TM run on CdPbSb₂ in #122 finished: DOS within ~0.2 eV of E_F = 0.104 states/eV per atom
DD-r2SCANH run on CuCNS in P63mc finished: computed energy band gap = 3.82 eV [experiment: band gap 3.6 eV]
HSE06 run on MgPd₅ in #65, -1.2% biaxial strain in the (001) plane finished: V/N = 15.0 Å^3/atom
mTASK run on AgCuF6 in P312 finished: harmonic mean of the directional hole effective masses = 1.555 m_0, maximum local spin moment = 1.007 μB
r²SCAN run on InGaAl3Sb5 in Imm2 (remark: doubtful) finished: static k value = 13.4
LDA run on TaNbSi₂C₄ in #156 finished: V/N = 12.0 Å^3/atom
r²SCAN run on Hf₃VSi₄ in #47, on the lattice of Ti3VSi4 finished: computed energy band gap = 0.00 eV
DD-PBE0 run on AlSiP in P3m1, -3% uniaxial strain along [0001] finished: computed lowest direct band-gap energy E_dir = 2.118 eV
TM run on SrHfAs₂O₈ in #164 finished: V/N = 15.1 Å^3/atom
HSE06 run on tetragonal zirconia, -1% biaxial strain in the (100) plane finished: computed energy band gap = 5.67 eV [experiment: unstrained ZrO2 (tetragonal, P42/nmc): band gap 5.8 eV]
PBEsol run on HfHgTe₂ in #166 finished: V/N = 33.6 Å^3/atom
PET-MAD-S 1.6 (machine-learned potential) run on Ti₃Ge₄Si₂ in #21 (remark: without LO-TO splitting) finished: highest optical phonon frequency at Γ = 337 cm^-1
HSE06 run on In₇Sn₂ in #162 finished: K_0 = 43 GPa
PBEsol run on Hg₂PCl₂ in #12 finished: computed energy band gap = 1.53 eV
SG4 run on ordered K₀.₅Li₂.₅Bi in #156 finished: enthalpy of formation = -0.45 eV/atom
r2SCAN+rVV10 run on PtCuAl₂ in #187 finished: enthalpy of formation = -0.44 eV/atom